bcc Fe in Im-3m by revPBE -> magnetic moment 2.09 μB/atom [observed: saturation moment per atom 2.2 μB (bcc)]
Ba2ZrMnO6 in P4/mmm by PBE -> magnetic moment 0.30 μB/atom
cubic CoFe₇ in Im3̄m by r2SCAN -> magnetic moment 2.52 μB/atom
monoclinic VHf₂N₃ in P2₁/m by TPSS -> magnetic moment 0.22 μB/atom
orthorhombic FeRb₅O₄ in Pmn2₁ by r2SCAN -> magnetic moment 0.00 μB/atom
α-Sr2VO4 in I4/mmm, -0.75% biaxial strain in the (110) plane by SCAN -> magnetic moment 0.14 μB/atom
VReS2Te2 in P-6m2 by rev-vdW-DF2 -> magnetic moment 0.15 μB/atom
LiMn2Se4 in Fd-3m by LDA -> magnetic moment 0.89 μB/atom